Computed values

## ζ′-Au$_5$Sn
DFT-r2SCAN results
average volume per atom: 18.4 Å³ per atom
expt.: volume = 17.88 Å³/atom (diffraction)

## D022 TaNi$_3$
vdW-DF results
average volume per atom: 12.9 Å³ per atom
expt.: volume = 12.26 Å³/atom (diffraction)

## rock salt HfC
DFT-PBEsol results
average volume per atom: 12.2 Å³ per atom

## fluorite-type LaH$_2$
DFT-PBEsol results
average volume per atom: 14.6 Å³ per atom
expt.: volume = 15.17 Å³/atom (diffraction)

## Ga3AlP4 (space group R3m)
GFN1-xTB (tight binding) results
average volume per atom: 22.2 Å³ per atom

## rhombohedral Sb, at a pressure of 0.5 GPa
DFT-PBEsol results
average volume per atom: 29.5 Å³ per atom
expt.: Sb (R-3m) at ambient pressure: volume = 30.21 Å³/atom (299 K, diffraction)

## rock-salt KBr (space group Fm-3m)
DFT-PBEsol results
average volume per atom: 35.2 Å³ per atom
expt.: volume = 35.94 Å³/atom (diffraction)

## LiC (space group Immm), at 2 GPa
PET-OMat-S+D3(BJ) (machine-learned potential) results
average volume per atom: 10.6 Å³ per atom
expt.: LiC (Immm) at ambient pressure: volume = 11.99 Å³/atom (diffraction)

## 2H-ZnS, (0001) plane strained biaxially by -0.75%
PET-OMAD-S (machine-learned potential) results
average volume per atom: 19.0 Å³ per atom
expt.: unstrained ZnS (P63mc): volume = 19.81 Å³/atom (diffraction)

## antiperovskite La$_3$InN
DFT-r2SCAN results
average volume per atom: 27.1 Å³ per atom
expt.: volume = 26.96 Å³/atom (diffraction)

## 1T-SnS$_2$, uniaxial strain ∥ [1-100]: -1.5%
SevenNet-l3i5+D3(BJ) (machine-learned potential) results
average volume per atom: 22.4 Å³ per atom

## LaAg (space group Pm-3m)
PET-OMAD-S (machine-learned potential) results
average volume per atom: 26.7 Å³ per atom
expt.: volume = 26.58 Å³/atom (diffraction)

## CuIr3 (space group Pm-3m)
PET-MAD-S 1.6 (machine-learned potential) results
average volume per atom: 13.8 Å³ per atom

## Li$_3$Sb (space group Fm-3m), uniaxial strain ∥ [110]: -1.6%
PBEsol+D3 results
average volume per atom: 16.4 Å³ per atom
expt.: unstrained Li3Sb (Fm-3m): volume = 17.75 Å³/atom (diffraction)

## Ta2RuPt (space group I4/mmm)
DFT-PBEsol results
average volume per atom: 15.7 Å³ per atom

## HfZr$_2$C$_3$ (space group I4/mmm)
DFT (LDA) results
average volume per atom: 12.3 Å³ per atom

## Na$_2$Li (space group I4/mcm)
DFT-PBEsol results
average volume per atom: 31.7 Å³ per atom

## cubic perovskite CsCdBr$_3$ (space group Pm-3m)
SCAN results
average volume per atom: 33.7 Å³ per atom
expt.: volume = 30.28 Å³/atom (diffraction)

## antifluorite Na$_2$Te, at a pressure of 4.5 GPa
PW91 results
average volume per atom: 27.8 Å³ per atom
expt.: Na2Te (Fm-3m) at ambient pressure: volume = 32.60 Å³/atom (diffraction)

## Hf$_2$TiCN$_2$ (space group P3m1)
DFT-r2SCAN results
average volume per atom: 11.2 Å³ per atom

## TaZrC2 (space group P-4m2)
DFT-PBEsol results
average volume per atom: 14.8 Å³ per atom

## InN, (0001) plane strained biaxially by +2.4%
PET-OMat-S (machine-learned potential) results
average volume per atom: 16.6 Å³ per atom
expt.: unstrained InN (P63mc): volume = 15.39 Å³/atom (diffraction)

## ordered Cd$_{0.5}$Zn$_{0.5}$Se (space group P-4m2), uniaxial strain ∥ [001]: -1%
PBE+D3 results
average volume per atom: 25.7 Å³ per atom

## GaP, (001) plane strained biaxially by -2.25%
GFN1-xTB (tight binding) results
average volume per atom: 22.0 Å³ per atom
expt.: unstrained GaP (F-43m): volume = 20.24 Å³/atom (diffraction)

## hexagonal close-packed La, at a pressure of 2 GPa
r2SCAN+SOC results
average volume per atom: 35.2 Å³ per atom
expt.: La (Fm-3m) at ambient pressure: volume = 37.03 Å³/atom (diffraction)

## hcp Y (space group P63/mmc)
DFT-PBE results
average volume per atom: 32.7 Å³ per atom
expt.: volume = 33.01 Å³/atom (diffraction)

## GaBNP (space group P3m1), +1.5% biaxial strain in the (0001) plane
DFT-PBEsol results
average volume per atom: 12.0 Å³ per atom

## rock salt MgSe, uniaxial strain ∥ [110]: +1.5%
DFT-r2SCAN results
average volume per atom: 20.6 Å³ per atom

## Pt, at a pressure of 5 GPa
DFT-PBEsol results
average volume per atom: 14.8 Å³ per atom
expt.: Pt (Fm-3m) at ambient pressure: volume = 15.08 Å³/atom (diffraction)

## Zn$_2$C (space group Fm-3m)
DFT-PBEsol results
average volume per atom: 11.2 Å³ per atom

## cubic BP, (001) plane strained biaxially by +3%
WC results
average volume per atom: 12.4 Å³ per atom
expt.: unstrained BP (F-43m): volume = 11.68 Å³/atom (diffraction)

## greenockite (CdS)
DFT-PBEsol results
average volume per atom: 24.8 Å³ per atom
expt.: volume = 25.12 Å³/atom (diffraction)